r2SCAN meta-GGA run on Al₆P₂NAs₃ (P31m), Er_Al defect (site 1 of 3), substituted fraction x = 1/18 finished: calculated HOMO-LUMO energy gap ΔEHL = 0.794 eV
DFT (PBE) run on NbN, (112̄0)-oriented slab, thickness ~9 Å, Hf replacing the outermost Nb atoms finished: DOS within ~0.2 eV of EF = 0.561 states/eV per atom
PW91 run on GeSi₃O₈ (Pmmm), neutral Oᵢ defect, relative to the pure elements, supercell of 36 atoms (remark: doubtful: it includes the strain energy of another functional's geometry) finished: ΔEf = 4.69 eV
DFT (PBE) run on FeCoN (Pmn2₁), (100) facet, slab thickness = 7.0 Å finished: mean distance to the closest neighbouring atom = 1.855 angstrom, separation of the film's two opposite outermost atomic planes = 5.666 angstrom, minimum distance between any two atoms = 1.787 angstrom
r2SCAN meta-GGA run on CdMgO₂ (R3̄m), (101̄0) facet, slab thickness = 5.4 Å finished: CBM depth below vacuum = 3.44 eV
DFT (PBE) run on Ba2H3NO6 (P-62m) finished: a-axis length = 7.058 angstrom, lattice parameter c = 3.855 angstrom, crystal density = 3.870 g/cm^3, mean distance to the closest neighbouring atom = 1.382 angstrom, mean bond length at the Ba site for 15-fold coordination = 2.980 angstrom [expt.: a = 6.907, c = 3.803 Å (single crystal, single-crystal X-ray diffraction)]
DFT (PBEsol) run on TaNbRu₂ (P4/mmm) (remark: without LO-TO splitting) finished: highest Γ-point phonon frequency = 208 cm-1
DFT (PBEsol) run on SnSiO₄ (I4₁/amd), (110) facet, slab thickness = 7.0 Å finished: calculated E_gap = 1.64 eV
PBE+D3(BJ) run on In (Cmce), (001) surface, 7.6 Å film finished: calculated E_gap = 0.00 eV [expt.: bulk In (I4/mmm): band gap 0 eV (a metal, no gap)]
r2SCAN meta-GGA run on byströmite (MgSb₂O₆), (100) facet, slab thickness = 4.7 Å finished: CBM depth below vacuum = 6.16 eV
DFT (PBE) run on FeB-type TiSi (Pnma), neutral V_Si defect, 32-atom supercell, Ti-rich conditions (remark: doubtful: it includes the strain energy of another functional's geometry) finished: ΔEf = 1.08 eV
DFT (PBEsol) run on CdAlGaSe₄ (C2) finished: formation energy referenced to the I4̄ phases of CdGa₂Se₄ and CdAl₂Se₄ = 0.299 meV atom⁻¹